Simulation summary

When unstrained FeSi2 (P4/mmm) is measured, the volume is 12.47 Å³/atom (diffraction).
Task: estimate the vdW-DF3-opt1 result for α-iron disilicide (uniaxial strain ε = -1% along [001]).
Answer: atomic volume 12.2 Å³ per atom

Task: estimate the PBEsol result for ordered Cd0.75Zn0.25Se0.75Te0.25 (Pm, monoclinic) ((010)-plane biaxial strain: -0.8%).
Answer: atomic volume 27.8 Å³ per atom

Task: estimate the revM06 result for CuInSiS4 (I-4, tetragonal) ((001)-plane biaxial strain: -0.5%).
Answer: calculated band-gap energy 4.51 eV

Task: estimate the PBEsol result for ordered In0.5Ga0.5P0.5Sb0.5 (Pmm2, orthorhombic) (uniaxial strain ε = +1.5% along [100]).
Answer: atomic volume 27.0 Å³ per atom

Q: What does r²SCAN give for ordered SrRu2Si1.5Ge0.5 (Amm2, orthorhombic)?
A: The atomic volume is 18.6 Å³ per atom.

Q: What does PET-OMat-S (machine-learned potential) give for V6WO12 (R-3, rhombohedral) (constrained to the In6WO12 lattice)?
A: The wavenumber of the lowest-lying optical phonon at the Brillouin zone centre (negative if imaginary) is -71.64 cm^-1.

Task: estimate the HSE06 result for TaRuO4 (Cmmm, orthorhombic).
Answer: enthalpy of formation -2.03 eV/atom

Q: What does LDA give for ordered Rb0.5Cs0.5InSe2 (P-6m2, hexagonal)?
A: The harmonic average of the effective mass of holes over crystal directions is 0.621 m₀.

Task: estimate the GW (G0W0@PBE) result for ZrSeTe (P-3m1, trigonal).
Answer: calculated band-gap energy 0.00 eV

Task: estimate the PBEsol result for La2GaNiB2N2 (P-4m2).
Answer: wavenumber of the lowest-lying optical phonon at the Brillouin zone centre (negative if imaginary) 111.8 cm^-1, phonon resistivity ρ_ph perpendicular to c at T = 300 K 17.71 micro-ohm cm, phonon-limited electrical resistivity ρ_c at 300 K 46.52 micro-ohm cm, electron-phonon mass enhancement parameter λ 0.437 and electronic mean free path at T = 300 K 6.534 nm

Q: What does HSE06 give for AuGeBi (P3m1)?
A: The wavenumber of the lowest-lying optical phonon at the Brillouin zone centre (negative if imaginary) is 82.34 cm^-1.

Q: What does HSE06 give for Ir5Pt3 (P4/mmm, tetragonal)?
A: The calculated band-gap energy is 0.00 eV.